Zr2Pt2Ga(0 1 0) surface [C2/c, No. 15], thickness t = 5.6 Å | vdW-DF2 (remark: doubtful: it includes the strain energy of another functional's geometry) | E_surf 1.20 J/m²
Ca3La4, (101) thin film, ~11 Å thick ({771} of the parent cubic lattice), outermost Ca replaced by Sr | BLYP | electronic DOS in a window of about ±0.2 eV centered on the Fermi energy 1.396 states/eV per atom
scandium disilicide [C2/c, No. 15], substitutional hafnium impurity at the scandium site, 1/16 substitution | DFT-r2SCAN | ΔE_sub -0.31 eV
NbRu2Fe [P4/mmm, No. 123] | LDA (VWN) | electronic DOS in a window of about ±0.2 eV centered on the Fermi energy 0.858 states/eV per atom | mean Fermi velocity ⟨vF⟩ 2.989 10⁵ m/s | spin polarization around the Fermi energy -45.07 % | max. atomic spin moment ms 2.943 μ_B
HfTe [P4/nmm, No. 129] | r2SCAN+rVV10 | compression modulus 54 GPa
YZrAs(1 0 0) surface [I4/mmm, No. 139], thickness t = 4.0 Å | DFT-r2SCAN | E_vac − EF 3.45 eV
ilmenite lithium metaniobate | DFT-PBEsol | lattice constant a 5.195 Å | length of lattice vector c 14.18 Å [expt.: a = 5.212, c = 14.356 Å (diffraction)]
TaMoSe3Te [Cm, No. 8] | r2SCAN+D3(BJ) | volume 22.7 Å³ per atom
Sc2FeSi2(0 1 0) surface [C2/m, No. 12], thickness t = 3.9 Å | HISS (remark: doubtful: it includes the strain energy of another functional's geometry) | E_surf 2.26 J/m²
Au4Cu2Zn3(0 0 1) surface [C2/m, No. 12], thickness t = 17.7 Å | DFT-HSE06 | E_vac − EF 4.41 eV
Ba2V2O7 [P-1], Mo substituting for V (5-fold site), 1 in 8 | DSH (remark: doubtful) | theoretical widest band gap in the vicinity of the Fermi level 4.048 eV
InGa5As3Sb3 [Pmm2], neutral Ga vacancy (site 5 of 5), 24-atom cell, from the pure elements | PET-OMAD-S (machine-learned potential) | defect formation energy 3.01 eV
VRh3 [Pm-3m, No. 221] | DFT-PBEsol | volume 13.4 Å³ per atom [expt.: volume 13.66 Å³/atom (diffraction)]
gallium orthotantalate(1 0 0) surface [C2/m, No. 12], thickness t = 12.0 Å | DFT-HSE06 | theoretical direct band gap 3.479 eV
NbNi2, (001) thin film, ~11 Å thick, indexed on the ordered crystal's axes, outermost Nb replaced by V | DFT-PBEsol | electronic DOS in a window of about ±0.2 eV centered on the Fermi energy 0.816 states/eV per atom
Ni6InSn [P4/mmm], Fe substituting for Ni (next to 2 In, 8 Ni and 2 Sn), 1 in 24 | DFT-PBEsol | ΔE_sub 0.36 eV